Calculated properties

Compound  Space group  System  Functional  Remark  Result  experiment
lithium cobalt tin sulfide (Li$_{2}$CoSnS$_{4}$)  Fmm2, #42  -  SCAN  -  largest spin moment on one atom 2.388 μB  -
ruthenium nickel silicide (RuNiSi$_{2}$)  P4/mmm, #123  -  DFT (PBEsol)  -  elastic constant C13 182.8 GPa; elastic constant C33 363.7 GPa; elastic constant C44 87.67 GPa; Poisson's ratio (Hill average) 0.347; longitudinal speed of sound in a polycrystal 6.723 km/s; transverse speed of sound in a polycrystal 3.251 km/s  -
lanthanum lutetium oxide (LaLuO$_{3}$)  P3m1, #156  +1.2% biaxial strain parallel to (0001)  PBE+D3(BJ)  -  calculated band gap 4.19 eV  LaLuO3 (Pnma): optical gap 5.6 eV (at an unstated temperature, on a single crystal)
scandium indium nitride (Sc$_{2}$InN$_{3}$)  Immm, #71  -3.6% axial strain in the [100] direction  DFT (r2SCAN)  -  lowest optical phonon at the zone centre (negative if imaginary) 151.3 cm⁻¹; mean electronic relative permittivity 8.333; long-wavelength refractive index (mean over directions) 2.887  -
gold nickel palladium antimonide (AuNiPdSb)  P3m1, #156  -  LAK  doubtful  density of states within about 0.2 eV of the Fermi level 0.550 states/eV per atom; mean Fermi velocity 4.535 10⁵ m/s  -
indium gallium sulfide (In$_{2}$GaS$_{3}$)  Immm, #71  -0.75% biaxial strain parallel to (001)  DFT (PBE)  -  volume 21.7 Å³/atom  -
lead zirconium oxide (Pb$_{2}$Zr$_{7}$O$_{16}$)  R$\bar{3}$, #148  -  MACE-MPA-0 (machine-learned potential)  -  lowest optical phonon at the zone centre (negative if imaginary) 38.62 cm⁻¹  -
BiSbS3  R3m  -  PBE+D3(BJ)  -  formation energy -0.41 eV/atom  -
GaAlNP  P3m1, #156  +1% axial strain in the [0001] direction  DFT (LDA)  -  energy relative to the unstrained cell 0.977 meV/atom; uniaxial stress, positive in tension 2.235 GPa  -
chalcopyrite ZnSnAs$_{2}$  -  -  DFT (PBE)  -  density 5.285 g/cm³; mean distance to the nearest neighbour 2.535 Å; lattice constant a 5.934 Å; lattice constant c 11.92 Å; shortest distance from Sn to another atom 2.656 Å  density 5.53 g/cm³ (chalcopyrite, pycnometric), a = 5.851, c = 11.704 Å (chalcopyrite, 298 K)
CuBiPCl  Pmn2$_{1}$, #31  -  PW91  -  electron effective mass 0.31 m_e  -
Ti-Ta-Al compound TiTaAl$_{6}$  Cmmm, #65  +3% biaxial strain parallel to (001)  PET-MAD-S 1.6 (machine-learned potential)  -  volume 16.4 Å³/atom  -
beryllium mercury sulfide (BeHgS$_{2}$)  R3m, #160  -  DFT (PBE)  -  electron effective mass 0.14 m_e  -
hafnium silicide (HfSi)  P6$_{3}$/mmc, #194  at p = 6 GPa  DFT (PBE)  -  volume 19.2 Å³/atom  HfSi (Pnma) at ambient pressure: volume 16.97 Å³/atom (diffraction)
tungsten molybdenum sulfide (WMo$_{3}$S$_{8}$)  Pmm2, #25  strained +3.6% in shear between [100] and [010]  hybrid DFT (HSE06)  -  calculated band gap 1.34 eV  -
Fe2Ru2Ni  I4mm  -  revTPSS  -  density of states within about 0.2 eV of the Fermi level 1.183 states/eV per atom; spin polarisation near the Fermi level -22.93 %; largest spin moment on one atom 2.683 μB  -
sodium iron oxide (NaFeO$_{2}$)  C2/m, #12  +0.75% biaxial strain parallel to (001)  LAK  -  largest spin moment on one atom 4.127 μB  unstrained NaFeO2 (β, Pna21): ordered moment 4.2 μB (for Fe, 290 K)
SnSi$_{5}$C$_{6}$  P3m1, #156  ε = +3% along [11$\bar{2}$0], all other strain components zero  DFT (LDA)  -  electron effective mass 0.39 m_e  -
cadmium zinc chloride (Cd$_{2}$ZnCl$_{6}$)  C2/m, #12  -  PET-OMat-S+D3(BJ) (machine-learned potential)  -  volume 23.9 Å³/atom  -
cubic CaTiO$_{3}$  Pm$\bar{3}$m, #221  -  DFT (r2SCAN)  -  formation energy -3.38 eV/atom  CaTiO3 (Pnma): formation enthalpy -1660.6 kJ/mol (298 K)
tantalum vanadium oxide (TaVO$_{5}$)  P2$_{1}$/m, #11  ε = -3% along [100], all other strain components zero  DFT (r2SCAN)  -  mean distance to the nearest neighbour 1.806 Å; shortest distance from Ta to its first shell of neighbours 1.898 Å; longest distance from Ta to its first shell of neighbours 2.233 Å  -
indium aluminum oxide (InAlO$_{3}$)  P6$_{3}$/mmc, #194  +2% biaxial strain parallel to (10$\bar{1}$0)  DFT (PBE)  doubtful  hole mass (harmonic mean over directions) 1.527 m_e  -
Ge$_{2}$PBr  -  2D slab  HSE03  -  calculated smallest direct gap 1.606 eV  -
Ba7CaZr8O24  Pm-3m  -  rigid-ion Morse (force field)  -  volume 14.7 Å³/atom  -
cubic ScN  -  -3% biaxial strain parallel to (001)  DFT (r2SCAN)  without LO-TO splitting  highest zone-center phonon 399 cm-1  ScN (Fm-3m): highest zone-centre phonon 340.7 cm⁻¹ (film, spectroscopic ellipsometry)
Nb-W-Mo compound NbW$_{2}$Mo  P2/m, #10  -  DFT (PBE)  -  volume 16.5 Å³/atom  -
Ag-Pd-Al compound Ag$_{2}$PdAl  P3m1, #156  at p = 2.5 GPa  rev-vdW-DF2  -  density of states within about 0.2 eV of the Fermi level 0.368 states/eV per atom  -
SnGe$_{5}$N$_{8}$  R$\bar{3}$m, #166  -  PET-OMat-S+D3(BJ) (machine-learned potential)  -  shear modulus (Hill average) 151.4 GPa; Young's modulus (Hill average) 364.4 GPa; elastic constant C11 436.0 GPa; elastic constant C12 109.7 GPa; elastic constant C13 74.71 GPa; elastic constant C33 452.9 GPa  -
Ge$_{4}$Si$_{3}$  R3m, #160  -3.6% biaxial strain parallel to (0001)  hybrid DFT (HSE06)  -  calculated smallest direct gap 1.787 eV  -
InB$_{3}$N$_{4}$  Imm2, #44  at p = 3 GPa  r2SCAN+rVV10  -  volume 10.5 Å³/atom  -
indium gallium arsenide (InGaAs$_{2}$)  P3m1, #156  -1% biaxial strain parallel to (10$\bar{1}$0)  DFT (PBE)  -  energy relative to the unstrained cell 2.028 meV/atom; mean in-plane stress, positive in tension -1.157 GPa  -
Ge$_{7}$Sn$_{5}$  R3, #146  -  DFT (r2SCAN)  -  formation energy 0.05 eV/atom  -